formula  symmetry  system  measured  theory  result
cubic cesium cadmium trichloride  -  -  CsCdCl3 (P63/mmc): optical gap 4.75 eV (optical absorption)  HSE06@PBE  calculated smallest direct gap 3.611 eV
NiSi3P4  I-42m, tetragonal  (001) plane strained biaxially by -1%  -  PET-MAD-S 1.6+D3(BJ) (machine-learned potential)  energy relative to the unstrained cell 1.457 meV/atom; mean in-plane stress, positive in tension -1.400 GPa
HfNb2N3  I4/mmm  -  -  PBEsol  resistivity times mean free path, ρλ (along c) 17.85 10⁻¹⁶ Ω m²
CsCl-type nickel monoaluminide  -  under an applied pressure of 7.5 GPa  NiAl (Pm-3m) at ambient pressure: volume 11.96 Å³/atom (diffraction)  r²SCAN  volume 11.3 Å³/atom
ZrMoN2  P-6m2  -  -  r²SCAN  lowest optical phonon at the zone centre (negative if imaginary) 130.3 cm⁻¹; resistivity from phonons at 300 K (in the basal plane) 64.23 μΩ cm; resistivity from phonons at 300 K (along c) 105.3 μΩ cm; electron-phonon coupling constant λ 0.549; electrons' mean free path at 300 K 3.001 nm
Zn3Ga2  R-3m, rhombohedral  -  -  optB86b-vdW  calculated band gap 0.00 eV
Cd2ZnTe3  I-4m2, tetragonal  -  -  LAK  volume 35.0 Å³/atom
B1 lead monoselenide  -  -  longitudinal speed of sound 3200 m/s (300 K, ultrasonic pulse-echo), transverse speed of sound 1760 m/s (NaCl type), Debye temperature 138 K (200 K, calorimetric)  GFN1-xTB (tight binding)  longitudinal speed of sound in a polycrystal 4.208 km/s; transverse speed of sound in a polycrystal 2.309 km/s; elastic Debye temperature 258.8 K
antifluorite dirubidium selenide  Fm-3m, cubic  under an applied pressure of 2 GPa  -  PBEsol  calculated band gap 1.98 eV
InGaAlP3  P3m1, trigonal  -  -  PET-OMAD-S+D3(BJ) (machine-learned potential)  elastic constant C44 31.42 GPa; Poisson's ratio (Hill average) 0.299; Vickers hardness (empirical estimate) 5.515 GPa; longitudinal speed of sound in a polycrystal 5.686 km/s; transverse speed of sound in a polycrystal 3.042 km/s; elastic Debye temperature 364.6 K
bcc elemental tantalum  -  under an applied pressure of 1.5 GPa  Ta (Im-3m) at ambient pressure: band gap 0 eV (a metal, no gap)  optB88-vdW  calculated band gap 0.00 eV
Ca2ZnAs2  I4/mmm  -  -  PBE  hole mass (harmonic mean over directions) 0.354 m_e